Computed values

compound	space group	system	functional	remark	volume per atom [Å3/atom]	experiment
LiHf₂Cl₆	#162	at 1 GPa	r2SCAN	-	21.1	-
L21 FeCo₂Ga	-	+0.8% biaxial strain in the (001) plane	mBEEF	-	11.4	unstrained FeCo2Ga (Fm-3m): volume = 11.80 Å³/atom (diffraction)
CoTi₂Cu₂	#164	-	r2SCAN	doubtful	13.7	-
AgCu₂I₄	#111	at 1 GPa	BEEF-vdW	-	33.2	-
MnCr₂B₄	#71	-	PBEsol	-	7.8	-
PTeF₃	#31	at 8 GPa	HSE06+D3	-	16.1	-
spinel ZnTi₂O₄	-	+1% biaxial strain in the (111) plane	PBEsol	-	10.7	-
chalcopyrite AgAlS2	I-42d	-1% biaxial strain in the (100) plane	AM05	-	20.7	unstrained AgAlS2 (I-42d): volume = 20.80 Å³/atom (diffraction)
In₂Cu	#164	-	LDA	-	19.7	-
Pb₂LaBiO₆	#12	-	SOGGA	-	16.1	-
In₅GaSb₆	#156	at 2 GPa	PBEsol	-	32.0	-
Pb₃MgO	#221	-	OFR2	-	24.5	-